## cubic TaVCo4 (F-43m), uniaxial strain ∥ [001]: -3.6%
GGA-PBEsol results
volume per atom: 11.5 Å³ per atom

## GaAl5As6 (Pmm2), -3% biaxial strain in the (001) plane
GGA-PBE results
m_h* (harmonic average over directions): 0.325 m_0
strain energy per atom: 15.17 meV per atom
avg. in-plane stress (+ = tension): -3.543 GPa

## rhombohedral Ti2O3 (R-3m), external pressure of 6 GPa
GGA-PBE results
volumetric mass density: 2.774 g/cc
average nearest-neighbor distance: 1.811 Å
shortest Ti–neighbor distance in the first coordination shell: 1.811 Å
longest Ti–X distance (X = first-shell neighbor): 1.811 Å
relative volume change: -26.86 %
experiment: Ti2O3 (hexagonal, R-3c) at ambient pressure: density 4.6 g/cm³ (theoretical density)

## hexagonal ReWMo2S8 (P-6m2)
PBE+D3(BJ) results
E_f: -0.85 eV atom⁻¹

## NaCl-type ZrAs, under biaxial strain of +1.5% in the (001) plane
GGA-PBE results
DOS within ~0.2 eV of E_F: 0.537 states/eV per atom
Fermi-surface average of v_F: 6.930 10⁵ m/s
avg. in-plane stress (+ = tension): 4.188 GPa

## hexagonal Zn3SeTe2 (P63mc)
GLLB-SC results
calculated E_g (direct): 1.069 eV

## monoclinic BiMnS3 (C2/m), under biaxial strain of +2.25% in the (010) plane
rev-vdW-DF2 results
volume per atom: 22.2 Å³ per atom

## cubic YPb3 (Pm-3m)
SCAN results
remark: doubtful
DOS within ~0.2 eV of E_F: 0.499 states/eV per atom
Fermi-surface average of v_F: 6.521 10⁵ m/s

## trigonal GaAl2N3 (P3m1), under biaxial strain of -0.75% in the (10-10) plane
PET-OMat-S (machine-learned potential) results
volume per atom: 10.9 Å³ per atom

## trigonal Cu2CoAl (P3m1), with the lattice vectors of Ir2CoAl
GGA-PBEsol results
remark: doubtful
magnetization M: 0.30 μB per atom

## cubic ordered Cs0.5Rb0.5CdF3 (Fm-3m), uniaxial strain ∥ [111]: +2%
mBJ results
remark: doubtful
m_h* (harmonic average over directions): 1.264 m_0

## hexagonal ordered Si0.5Ge0.5 (P63mc)
GGA-PBE results
calculated E_g (direct): 0.280 eV

## tetragonal CaRuO2Se (P4/mmm), external pressure of 15 GPa
r²SCAN results
DOS within ~0.2 eV of E_F: 0.572 states/eV per atom

## trigonal ordered Cd0.5Mg0.5Te (P3m1), under biaxial strain of +1.6% in the (0001) plane
GGA-PBEsol results
lowest q = 0 optical phonon frequency ν_opt (minus sign if imaginary): 31.05 cm-1

## tetragonal BaFBr (P4/nmm), with the lattice vectors of BaFCl
GGA-PBEsol results
average nearest-neighbor distance: 2.798 Å
Br-site bond length averaged over the 9 nearest neighbours: 3.292 Å

## rhombohedral Mo2N (R-3m)
GGA-PBE results
DOS within ~0.2 eV of E_F: 0.586 states/eV per atom
Fermi-surface average of v_F: 3.975 10⁵ m/s

## cubic Sr2HfSnO6 (Fm-3m)
GGA-PBEsol results
E_f: -2.89 eV atom⁻¹

## Be2Os (P63/mmc)
SCAN results
calculated VBM–CBM gap: 0.00 eV
experiment: band gap 0 eV (a metal, no gap)

## monoclinic CoNiAl2 (P2/m), under biaxial strain of -1.5% in the (010) plane
GGA-PBEsol results
volume per atom: 11.9 Å³ per atom

## trigonal GeTaCSn (P3m1), external pressure of 4 GPa
GGA-PBE results
DOS within ~0.4 eV of E_F: 0.466 states/eV per atom

## HfO2, sheet
PET-MAD-S 1.6 (machine-learned potential) results
lowest q = 0 optical phonon frequency ν_opt (minus sign if imaginary): 272.0 cm-1

## cubic CoGe
HSEsol results
calculated VBM–CBM gap: 0.00 eV
experiment: band gap 0 eV (metallic, no gap)

## tetragonal GeSb2Te4 (I-4m2)
GGA-PBEsol results
remark: without LO-TO splitting
top zone-centre optical mode: 110 cm-1
experiment: GeSb2Te4 (alloy, R-3m): highest zone-centre phonon 172.5 cm⁻¹ (film, Raman scattering at 633 nm)

## orthorhombic Sr2CdWO6 (Imm2)
GGA-PBEsol results
volume per atom: 13.9 Å³ per atom